First-principles data

YAlO3 (R3) by MACE-MPA-0 (machine-learned potential) -> G_H 72.11 GPa, Young's modulus E in the Hill approximation 186.6 GPa, C11 301.9 GPa, C12 107.0 GPa, C13 73.17 GPa, C33 258.2 GPa
Cs2CdPbBr6 (Fm-3m), (001) plane strained biaxially by +1% by PBE -> conduction-band effective mass 0.27 m₀
BaSrTi2O6 (P4/mmm), uniaxial strain ε = +1.5% along [001] by GW (G0W0 from PBE) -> theoretical minimum direct energy gap 3.329 eV; vs expt.: BaSrTi2O6 (alloy, Pm-3m): smallest direct gap = 3.96 eV (film, optical transmittance)
Ba2TiSnO6 (Pmm2), pressure: 6 GPa by PBE -> conduction-band effective mass 0.36 m₀
h-BN-type MgO, (11-20) plane strained biaxially by -0.8% by HSE06@PBE -> theoretical minimum direct energy gap 4.923 eV; vs expt.: unstrained MgO (rock-salt, Fm-3m): band gap = 7.8 eV (approximate)
HfZrS2Se2 (P-3m1), +2% biaxial strain in the (0001) plane by HSEsol -> theoretical minimum direct energy gap 1.797 eV
BaCoSO (Cmcm), uniaxial strain ε = +1.5% along [010] by PBEsol -> magnetic moment 0.71 μ_B/atom
YGaAl2N4 (P-42m), +3.6% shear, axes [110] and [001] by PBEsol -> conduction-band effective mass 0.23 m₀
ZnCdW2O8 (P2), uniaxial strain ε = -0.8% along [100] by PBE -> energy difference ΔE with respect to the unstrained lattice 0.362 meV atom⁻¹, axial stress under uniaxial loading (tensile positive) -1.000 GPa
c-BN, pressure: 3 GPa by r²SCAN (remark: without LO-TO splitting) -> ω_max(Γ) 1053 1/cm; vs expt.: BN (F-43m) at ambient pressure: highest zone-centre phonon = 1054 cm⁻¹
Ta2O5 (Pbam) by r²SCANh -> theoretical minimum direct energy gap 4.177 eV; vs expt.: Ta2O5 (Amm2): band gap = 4.0 eV (powder, diffuse reflectance)
rhombohedral GeTe by r²SCAN -> atomic volume 27.7 Å3/atom; vs expt.: GeTe (Fm-3m): volume = 27.27 Å³/atom (diffraction)